We ran HSE06 on ordered MoS0.5SeTe0.5 [No. 156] (applied [11-20]–[0001] shear of +2.25%) and found that its calculated band gap is 0.82 eV.
We ran rigid-ion Morse (force field) on delafossite CuAlO2 [No. 166] (-1.2% biaxial strain parallel to (0001)) and found that its average volume per atom is 9.6 Å3/atom. In the lab, unstrained CuAlO2 (R-3m) shows a volume of 10.04 Å³/atom (diffraction).
We ran PBEsol on La2ZnSnO6 [P4/mmm] and found that its average volume per atom is 12.9 Å3/atom.
When GeSi5 [No. 156] ((0001)-plane biaxial strain: +2.25%, cell clamped out of plane) is calculated with HSE06@PBE, the calculated band gap is 1.04 eV.
We ran PBEsol on RuCo2Ni2Si10 [No. 160] (at 3 gigapascals) and found that its average volume per atom is 12.9 Å3/atom.
When NaNdBiI [No. 123] is calculated with MACE-MPA-0 (machine-learned potential) (remark: without LO-TO splitting), the highest-frequency Γ mode without LO–TO splitting is 135 cm⁻¹.
When Sr2MnCoO6 [No. 123] is calculated with PET-OMat-S (machine-learned potential), the elastic stiffness constant C44 is 87.68 GPa, the VRH Poisson's ratio is 0.262, the longitudinal sound speed in the polycrystalline material is 6.238 km/s, the polycrystalline shear wave velocity is 3.542 km/s and the Debye temperature derived from elastic moduli is 517.5 K.
When Nb4V2C3N3 [No. 156] is calculated with PBE, the DOS within ~0.4 eV of E_F is 0.509 states/eV per atom.
We ran PBE on LiZnAlF6 [No. 163] and found that its m_e* is 0.58 m₀.
When ordered Ga0.75Al0.25Sb [No. 160] is calculated with MACE-MPA-0 (machine-learned potential), the formation energy from the elements is -0.16 eV per atom.
When ordered Sn0.5Si0.5O2 [No. 14] (-2.4% biaxial strain parallel to (001)) is calculated with PBEsol, the m_e* is 0.30 m₀.
We ran HSE06@PBE on γ-Ge3N4 and found that its calculated band gap is 3.11 eV.
When GaB5N4Sb2 [No. 38] is calculated with LDA (remark: doubtful: it includes the strain energy of another functional's geometry), the formation energy from the elements is -0.03 eV per atom.
We ran PET-OMat-S (machine-learned potential) on purple plague (AuAl2) and found that its compression modulus is 79 GPa.
When ScAl2N3 [No. 186] (at the lattice parameters of GaAl2N3) is calculated with PBE, the calculated band gap is 3.17 eV.
When Co3Ir2Si10 [No. 12] is calculated with PBEsol, the crystal density is 6.884 g/cm3, the mean nearest-neighbour (NN) spacing is 2.299 Å, the a-axis length is 6.614 Å, the unit-cell edge length b is 3.822 Å, the c lattice constant is 16.22 Å and the cell angle beta (conventional cell) is 97.69 degrees.
When GeSi3 [P3m1] (on the lattice of SnSi3) is calculated with PET-MAD-S 1.6 (machine-learned potential), the wavenumber of the lowest-lying optical phonon at the Brillouin zone centre (negative if imaginary) is 111.5 cm⁻¹.
We ran rev-vdW-DF2 on ZnSn3O4 [P4mm] and found that its average volume per atom is 17.7 Å3/atom.
We ran PBE on Ta2O5 [No. 65] (-1% biaxial strain parallel to (100)) and found that its calculated band gap is 2.24 eV. Experimentally, Ta2O5 (phase not stated) has a band gap of 4.0 eV (n-type).
We ran LAK on Zr4WC5 [No. 166] and found that its DOS within ~0.2 eV of E_F is 0.200 states/eV per atom.
We ran PET-OMat-S (machine-learned potential) on Ti5Co11 [No. 99] and found that its arithmetic mean of the Voigt and Reuss shear moduli is 67.07 GPa, its Hill Young's modulus E_H is 177.3 GPa, its elastic stiffness constant C11 is 211.9 GPa, its elastic stiffness constant C12 is 129.5 GPa, its elastic stiffness constant C13 is 149.4 GPa and its elastic stiffness constant C33 is 217.9 GPa.
When ZrSn3C4 [No. 6] (at 3 gigapascals) is calculated with r²SCAN+rVV10, the DOS within ~0.2 eV of E_F is 0.274 states/eV per atom.
We ran r2SCAN on perovskite MgCNi3 (remark: without LO-TO splitting) and found that its highest-frequency Γ mode without LO–TO splitting is 592 cm⁻¹.
When BaReO3 [No. 221] (+0.5% biaxial strain parallel to (111)) is calculated with PBE, the average volume per atom is 13.3 Å3/atom.
When PtSeTe [No. 156] (at 1 gigapascals) is calculated with vdW-DF2 (remark: doubtful: it relaxed to a cell whose proportions differ from the given one's by over 8%; without LO-TO splitting), the highest-frequency Γ mode without LO–TO splitting is 175 cm⁻¹.
We ran PBE+D3(BJ) on Sn [Pm-3m] (at 1 GPa) and found that its compression modulus is 58 GPa. Measurements on Sn (tetragonal, I41/amd) at ambient pressure find a bulk modulus of 55.4 GPa (298 K).
We ran PBE+D3(BJ) on Al5P4As [I-4] (+1.2% uniaxial strain along [001]) and found that its calculated smallest valence-to-conduction band gap at the same k-point is 1.853 eV.
We ran PBE on La2AlLuO6 [No. 6] (+1.6% biaxial strain parallel to (001)) and found that its strain energy is 2.331 meV per atom and its ⟨σ_∥⟩ (tension positive) is 1.001 GPa.
We ran GW (G0W0@PBE) on ScAlN2 [R-3m] and found that its calculated band gap is 1.96 eV.
When a 2D sheet of ordered W0.5Mo0.5O3 (ε_biax = +1.5% in plane) is calculated with PBE (remark: doubtful), the electron affinity χ is 6.61 eV.
When SiGe5N8 [Pm] (+1.5% uniaxial strain along [001]) is calculated with HSE06@PBE, the calculated smallest valence-to-conduction band gap at the same k-point is 3.941 eV.
We ran PBEsol on kyawthuite (BiSbO4) [C2/c] (+1.2% shear strain between [010] and [001]) and found that its mean nearest-neighbour (NN) spacing is 2.022 Å, its shortest center-to-vertex distance in the O coordination polyhedron is 1.966 Å and its maximum first-shell O–neighbour separation r_max is 2.315 Å.